First-principles data

rSCAN gives tetragonal Sn3STe2 in I4/mmm, no. 139 a V/N of 29.8 A^3/atom. GGA-PBE predicts that monoclinic Zr3Ti3MoN7 in Cm, no. 8 has a V/N of 10.8 A^3/atom. PET-MAD-S 1.6 (machine-learned potential) predicts that monoclinic Zr3TiPt4Si4 in Pm, no. 6 (-1% biaxial strain in the (001) plane) has a V/N of 15.8 A^3/atom. r²SCAN predicts that PdNi7Ge4Si4 in Pm (+2.25% biaxial strain in the (001) plane) has a V/N of 13.2 A^3/atom. GGA-PBEsol predicts that monoclinic TiVO4 in Pc, no. 7 (-2.25% uniaxial strain along [010]) has a V/N of 10.0 A^3/atom. GGA-PBEsol gives monoclinic Ge2SiN4 in P21/m, no. 11 (+1% uniaxial strain along [100]) a V/N of 11.9 A^3/atom. r²SCAN+D3(BJ) predicts that tetragonal ZnSe in P4/nmm, no. 129 (+1.5% biaxial strain in the (001) plane) has a V/N of 22.3 A^3/atom. Experimentally, unstrained ZnSe (F-43m) has a volume of 22.55 Å³/atom (diffraction). PBE+D3(BJ) predicts that monoclinic TaW3Se5Te3 in Pm, no. 6 (-1.5% uniaxial strain along [100]) has a V/N of 21.7 A^3/atom. LDA predicts that orthorhombic Mo2PtAg in Pmm2, no. 25 has a V/N of 15.0 A^3/atom. GGA-PBEsol predicts that Zn6Se5Te in P3m1 has a V/N of 23.3 A^3/atom. GGA-PBEsol predicts that monoclinic ordered Hf0.5Ti0.5O2 in C2/m, no. 12 (+0.8% biaxial strain in the (001) plane) has a V/N of 12.6 A^3/atom. PET-MAD-S 1.6 (machine-learned potential) gives rhombohedral PbCd3S4 in R3m, no. 160 a V/N of 27.5 A^3/atom.